First-principles data

Bi2CuInO6 (P1) by r2SCAN+rVV10 -> formation energy -1.26 eV per atom
SmAgUO5 (P-1) by r2SCAN+rVV10 -> density 7.96 g/cm³, energy above competing phases 28 meV/atom
MAB phase Mn2AlB2 by r²SCAN -> shear modulus 140 GPa, Young's modulus 313 GPa; vs measured: shear modulus = 102 GPa (with 9 to 12 vol% of impurity phases, at 300 K, by resonant ultrasound spectroscopy, on a polycrystal), Young's modulus = 243 GPa (with 9 to 12 vol% of impurity phases, at 300 K, by resonant ultrasound spectroscopy, on a polycrystal)
PdInF5 (P21/c) by r²SCAN -> largest atomic moment 1.40 μB, magnetisation 0.00 T, lead of parallel spins over the best other order -21 meV per magnetic atom